Computed values

Calculations on D022 TaAl3 (I4/mmm, no. 139) with DFT (PBEsol) yield a cell volume per atom of 15.6 A^3/atom. As measured, TaAl3 (I4/mmm) has a volume of 15.75 Å³/atom (293 K, diffraction).
With DFT (PBEsol), we obtain for Sn3STe2 (P-3m1, no. 164) (+1% uniaxial strain along [0001]) a cell volume per atom of 28.5 A^3/atom.
With r2SCAN meta-GGA, we obtain for ZrTi2NbSi8 (Pm, no. 6) (+2% uniaxial strain along [100]) a cell volume per atom of 15.1 A^3/atom.
With DFT (PBE), we obtain for TiWRu2 (P4/mmm) a cell volume per atom of 14.8 A^3/atom.
Calculations on Cr3GaB4 (Pmmm) with PBE+rVV10L yield a cell volume per atom of 8.7 A^3/atom.
With DFT (PBE), we obtain for Si8GeCSn6 (Cm) a cell volume per atom of 24.4 A^3/atom.
With DFT (PBEsol), we obtain for alpha-PbO2-type SnO2 a cell volume per atom of 11.9 A^3/atom. Measurements on SnO2 (P42/mnm) find a volume of 11.92 Å³/atom (diffraction).
Calculations on HfZr3O8 (I-42m, no. 121) (-1.2% biaxial strain in the (001) plane) with SevenNet-0 (machine-learned potential) yield a cell volume per atom of 11.4 A^3/atom.
Calculations on MgCl2 (P42/mnm, no. 136) (+2% biaxial strain in the (001) plane) with SCAN yield a cell volume per atom of 22.1 A^3/atom. As measured, unstrained MgCl2 (P-3m1) has a volume of 22.68 Å³/atom (diffraction).
With DFT (PBEsol), we obtain for InGa2P3 (I-4m2, no. 119) a cell volume per atom of 21.8 A^3/atom.
Calculations on Na2CuBr3 (P-3m1, no. 164) with PET-MAD-S 1.6 (machine-learned potential) yield a cell volume per atom of 23.5 A^3/atom.
With DFT (PBEsol), we obtain for SnSiO4 (Cmmm, no. 65) (-2% biaxial strain in the (001) plane) a cell volume per atom of 9.7 A^3/atom.
Calculations on C14 Laves phase TiFe2 (P63/mmc) (+2.4% uniaxial strain along [0001]) with SevenNet-l3i5 (machine-learned potential) yield a cell volume per atom of 12.7 A^3/atom. Measurements on unstrained TiFe2 (P63/mmc) find a volume of 13.00 Å³/atom (diffraction).
Calculations on MnFePtNi5 (Pmmm, no. 47) with DFT (PBE) yield a cell volume per atom of 12.0 A^3/atom.
Calculations on MgCu3O4 (Amm2, no. 38) with MACE-MPA-0 (machine-learned potential) yield a cell volume per atom of 12.4 A^3/atom.
With MACE-MPA-0 (machine-learned potential), we obtain for Mn2Ni3Au3 (P-4m2, no. 115) a cell volume per atom of 14.4 A^3/atom.
Calculations on Hg5S3Se2 (I-4m2, no. 119) with AM05 yield a cell volume per atom of 27.1 A^3/atom.
With r2SCAN meta-GGA, we obtain for IrSn4 (Ccce, no. 68) (-0.75% biaxial strain in the (001) plane) a cell volume per atom of 23.0 A^3/atom. When unstrained IrSn4 (I41/acd) is measured, the volume is 22.66 Å³/atom (diffraction).
Calculations on Ta3CN2 (C2/m, no. 12) (+0.5% uniaxial strain along [100]) with PET-OMAD-S (machine-learned potential) yield a cell volume per atom of 10.7 A^3/atom.
With DFT (PBEsol), we obtain for W3Mo5 (C2, no. 5) a cell volume per atom of 15.4 A^3/atom.
Calculations on PdAu (R-3m, no. 166) (+3.6% biaxial strain in the (10-10) plane) with PET-MAD-S 1.6 (machine-learned potential) yield a cell volume per atom of 16.7 A^3/atom.
Calculations on SrSnPb2 (P4/mmm, no. 123) (at 0.5 GPa) with r2SCAN meta-GGA yield a cell volume per atom of 30.1 A^3/atom.
Calculations on K2CuBiI6 (Fm-3m) with PET-OMAD-S (machine-learned potential) yield a cell volume per atom of 39.1 A^3/atom.
With DFT (PBEsol), we obtain for AgGa3 (P63/mmc, no. 194) a cell volume per atom of 17.6 A^3/atom.
Calculations on InGaSe2Te (Cm) with rev-vdW-DF2 yield a cell volume per atom of 26.1 A^3/atom.
With DFT-LDA, we obtain for rock-salt PbSe (Fm-3m, no. 225) a cell volume per atom of 27.0 A^3/atom. In the lab, PbSe (Fm-3m) shows a volume of 28.71 Å³/atom (diffraction).
With WC, we obtain for rock-salt LaS (Fm-3m) a cell volume per atom of 24.6 A^3/atom. When it is measured, the volume is 25.08 Å³/atom (diffraction).
With MS2, we obtain for PtAl2 (P4/mmm, no. 123) a cell volume per atom of 17.5 A^3/atom. When PtAl2 (Fm-3m) is measured, the volume is 17.20 Å³/atom (diffraction).
With WC, we obtain for cubic double perovskite Ba2ZnWO6 (-2.4% uniaxial strain along [110]) a cell volume per atom of 13.2 A^3/atom. As measured, unstrained Ba2ZnWO6 (Fm-3m) has a volume of 13.37 Å³/atom (diffraction).
Calculations on YGaAs2 (P3m1, no. 156) (at 4 GPa) with vdW-DF-C09 yield a cell volume per atom of 26.3 A^3/atom.
Calculations on LaYAl2O6 (P4/mmm) (at 1.5 GPa) with DFT (PBEsol) yield a cell volume per atom of 10.3 A^3/atom.
With RPBE, we obtain for InNaO (P4/mmm) a cell volume per atom of 18.5 A^3/atom.